DFT results

Task: estimate the DFT-LDA result for the (010) surface of InAlSe2 (P-1) (15.1 Å film).
Answer: electron affinity χ 4.25 eV

Q: What does MACE-MPA-0 (machine-learned potential) give for the L12 AgCu₃ (111) surface (Pm3̄m) (thickness t = 4.3 Å)?
A: The specific surface energy is 0.96 J m⁻².

Task: estimate the r2SCAN meta-GGA result for Sr₂PtNSb (P4/mmm).
Answer: density of states within about 0.4 eV of the Fermi energy 0.263 states/eV per atom

Q: What does r2SCAN meta-GGA give for the (100) face of Au₂Cu₈Si (gold copper silicide) (C2/m) (thickness t = 6.3 Å)?
A: The mean NN distance is 2.460 Å, the film thickness t from the outermost nuclear positions is 5.496 Å and the shortest interatomic distance d_min is 2.400 Å.

Task: estimate the r2SCAN+D3(BJ) result for the (110) face of Li₂CaBr₄ (lithium calcium bromide) (C2/m) (thickness t = 16.2 Å).
Answer: specific surface energy 0.34 J m⁻²

Task: estimate the r2SCAN meta-GGA result for iron incorporated on the manganese sublattice (Fe(Mn)) in Cr-Mn-Pd compound CrMnPd₆ (P4/mmm) (1 out of 4).
Answer: unit-cell parameter a 3.888 Å, cell parameter along the c axis 7.793 Å, average bond length at the dopant site (12 nearest neighbors) 2.736 Å and volumetric strain based on volume per atom -0.432 %

Task: estimate the DFT-LDA result for germanium incorporated on the antimony sublattice (Ge(Sb)) in Sn₂Sb₂Te₅ (P3̄m1) (1 out of 8) (remark: doubtful: it includes the strain energy of another functional's geometry).
Answer: ΔE_sub -0.08 eV

Task: estimate the HSE06 hybrid DFT result for the (110) face of Co-Pt compound CoPt₃ (Pmmm) (thickness t = 6.6 Å).
Answer: density of states within about 0.2 eV of the Fermi energy 0.435 states/eV per atom and maximum local spin moment 2.570 Bohr magnetons

Task: estimate the HSE06 hybrid DFT result for the (112̄0) face of Ir-Rh-Pt compound IrRh₂Pt (R3̄m) (thickness t = 12.2 Å).
Answer: computed bandgap 0.00 eV

Task: estimate the HSE06+D3(BJ) result for Mo₃Re₂S₇Te₃ (Cm).
Answer: computed min. direct gap 0.987 eV

Task: estimate the HSE06 hybrid DFT result for dibarium trisilicate (P2₁/c).
Answer: unit-cell parameter a 12.53 Å, b 4.707 Å, cell parameter along the c axis 13.99 Å, theoretical density 3.927 g/cc, mean NN distance 1.769 Å and conventional-cell β 93.44 degrees
Measurements on Ba2Si3O8 (P21/c) find a = 12.477, b = 4.685, c = 13.943 Å (powder XRD, on the paper's own axes) and a density of 3.93 g/cm³.

Task: estimate the MS2 result for K₂SiF₂Br₂Cl₂ (Fmmm) (remark: doubtful: it includes the strain energy of another functional's geometry).
Answer: formation energy from the elements -2.00 eV atom⁻¹

Task: estimate the DFT (PBEsol) result for the Zr-Fe-Cu compound Zr₃FeCu (C2/m).
Answer: volume 17.8 Å³ per atom

Task: estimate the r2SCAN+D3(BJ) result for IrNiSe4 (C2/m).
Answer: unit-cell parameter a 11.79 Å, b 3.625 Å and cell parameter along the c axis 6.264 Å

Task: estimate the DFT (PBEsol) result for Na2CN2 (C2/m).
Answer: volume 12.9 Å³ per atom

Task: estimate the optB88-vdW result for the ordered AlP₀.₂₅As₀.₂₅Sb₀.₅ (112̄0) surface (P3m1) (thickness t = 6.2 Å).
Answer: ionization energy 5.22 eV